Calculated properties

compound  symmetry  system  functional  remark  result  experimental value
hexagonal ZrCo₃B₂  P6/mmm  under uniaxial strain of +2% in the [11-20] direction  r2SCAN meta-GGA  -  cell volume per atom 10.2 Å³ per atom  unstrained ZrCo3B2 (P6/mmm): volume = 10.39 Å³/atom (diffraction)
rhombohedral Li₂NbBiO₆  R3  (0001)-plane biaxial strain: -0.5%  DFT (PBEsol)  -  calculated minimum direct band gap 1.650 eV  -
monoclinic BiSb₃Se₄Te₂  Pm  (001)-plane biaxial strain: +1.5%  PBE+D3  doubtful: the gap is so narrow that the bands may be inverted  harmonic average of the effective mass of holes over crystal directions 0.133 m0  -
rhombohedral AlB₅N₆  R32  (0001)-plane biaxial strain: +2%  PBE0@PBE  -  calculated energy gap 5.79 eV  -
SrZrO3  Pm-3m  at 5 GPa  BLYP  -  cell volume per atom 14.4 Å³ per atom  SrZrO3 (Pnma) at ambient pressure: volume = 13.79 Å³/atom (diffraction)
Pb2TiSnO6  Pmm2  -0.5% biaxial strain in the (001) plane  DFT (PBE)  -  unit-cell parameter a 4.014 Å; lattice parameter b 7.963 Å; lattice constant c 4.332 Å; D_calc 8.120 g/cm3; avg. NN distance r_NN 2.062 Å; shortest Sn nearest-neighbour distance 2.026 Å  -
B2 RuAl  -  lattice fixed to that of RuGa  DFT (PBE)  -  elastic modulus C44 115.3 GPa; ν (Hill average) 0.272; longitudinal sound velocity v_l (polycrystalline) 6.406 km s⁻¹; aggregate shear-wave velocity V_S 3.583 km s⁻¹; Debye temperature from elastic constants 494.0 K  unstrained RuAl (Pm-3m): Poisson's ratio = 0.28 (polycrystal, experimental column of Table 8)
cubic LuYAl₂O₆  Fm-3m  lattice fixed to that of LaYAl₂O₆  PW91  -  calculated minimum direct band gap 2.959 eV  -
monoclinic CdCoCl₄  C2/m  -  rev-vdW-DF2  -  highest spin moment of any atom 2.495 μB  -
NbS2Cl2  C2/m  -1.6% uniaxial strain along [100]  MACE-MPA-0+D3(BJ) (machine-learned potential)  -  cell volume per atom 21.5 Å³ per atom  unstrained NbS2Cl2 (C2/m): volume = 21.90 Å³/atom (diffraction)
SnSiC2  P3m1  P3m1 order with 38% unlike pairs  DFT (PBEsol)  -  cell volume per atom 13.1 Å³ per atom  -
monoclinic SnGeTe₂  C2  -  HSE06 hybrid DFT  -  calculated energy gap 0.20 eV  -
WSe3  P21/c  -  DFT (PBEsol)  -  calculated energy gap 0.28 eV  -
tetragonal Sr₂GaVO₆  P4/mmm  -  DFT (PBE)  -  mean density of states in a window of roughly ±0.2 eV centred on E_F 0.096 states/eV per atom  -
orthorhombic ScCuSTe  Pmm2  -  r2SCAN meta-GGA  -  unit-cell parameter a 4.029 Å; lattice parameter b 4.803 Å; lattice constant c 4.489 Å; D_calc 5.126 g/cm3; avg. NN distance r_NN 2.460 Å; shortest S nearest-neighbour distance 2.331 Å  -
tetragonal LaAu₂Si₂  I4/mmm  lattice fixed to that of LaMn₂Si₂  DFT (PBE)  -  mean density of states in a window of roughly ±0.2 eV centred on E_F 0.206 states/eV per atom  -